cubic Rb2LiAsF6 (Fm-3m, No. 225) by HSE (remark: doubtful) → conduction-band effective mass 1.38 m_0
monoclinic ZrSeTe (C2/m, No. 12), +1.6% [010] uniaxial strain by r2SCAN+D3(BJ) → average volume per atom 29 Å^3/atom
trigonal Sc6SeTe8 (P3m1, No. 156), +2% (0001) biaxial strain, out-of-plane dimension fixed by rev-vdW-DF2 → strain energy 6.309 meV atom⁻¹, average in-plane stress (σxx + σyy)/2 (tensile > 0) 1.744 GPa
cubic Sn3CdS4 (Pm-3m, No. 221) by revTPSS → mean density of states in a window of roughly ±0.2 eV centred on EF 0.148 states/eV per atom
tetragonal copper iron sulfide (I-4, No. 82), +3% [001] uniaxial strain by HSE → highest spin moment of any atom 3.615 μB; vs experimental value: unstrained CuFeS2 (I-42d): ordered moment = 3.85 μB (for Fe)
monoclinic Pb5HgS6 (C2/m, No. 12), biaxial ε∥ = -1.6%, (001) plane by PET-MAD-S 1.6 (machine-learned potential) → strain energy 3.154 meV atom⁻¹, average in-plane stress (σxx + σyy)/2 (tensile > 0) -1.225 GPa
tetragonal TaRu by HSE → mean density of states in a window of roughly ±0.2 eV centred on EF 0.662 states/eV per atom, avg. Fermi velocity vF 7.544 10⁵ m/s
monoclinic La4AlSiNO8 (P21/c, No. 14) by HSE (remark: without LO-TO splitting) → ω_max(Γ) 1065 cm⁻¹
rhombohedral Cd4SnSTe4 (R-3m, No. 166) by PET-OMAD-S (machine-learned potential) (remark: without LO-TO splitting) → ω_max(Γ) 164 cm⁻¹
orthorhombic Hf4Zr2FeAs2 (Amm2, No. 38) by r²SCAN → cell length a 3.499 Å, length of lattice vector b 12.95 Å, lattice constant c 7.493 Å, density ρ 10.78 g/cc, mean nearest-neighbor separation 2.719 Å, minimum distance from Zr to its nearest neighbors 2.555 Å
monoclinic C12H6Se6 (C2/c, No. 15), at p = 6 GPa by HSE06+D3(BJ) (remark: doubtful: the cell isn't fully relaxed) → average volume per atom 12 Å^3/atom; vs experimental value: C12H6Se6 (C2/c) at ambient pressure: volume = 16.01 Å³/atom (295 K, diffraction)
tetragonal HfTiRhAg3 (P4mm, No. 99) by DFT-LDA → mean density of states in a window of roughly ±0.2 eV centred on EF 0.669 states/eV per atom, spin polarization near the Fermi level 18.78 %, highest spin moment of any atom 0.304 μB
orthorhombic HRhS2 (Pmn21, No. 31) by HSE06+D3 → cell length a 3.524 Å, length of lattice vector b 7.802 Å, lattice constant c 4.591 Å, density ρ 4.422 g/cc, mean nearest-neighbor separation 1.841 Å, minimum distance from Rh to its nearest neighbors 2.340 Å
CuAl2-type AgIn2 by r²SCAN → average volume per atom 22 Å^3/atom; vs experimental value: volume = 22.17 Å³/atom (diffraction)
MnBiO4 (I41/amd), spins 90° spiral by DFT-LDA → calculated band gap 0.0 eV
tetragonal PtPdSb4 (P4/mmm, No. 123) by OFR2 → calculated band gap 0.0 eV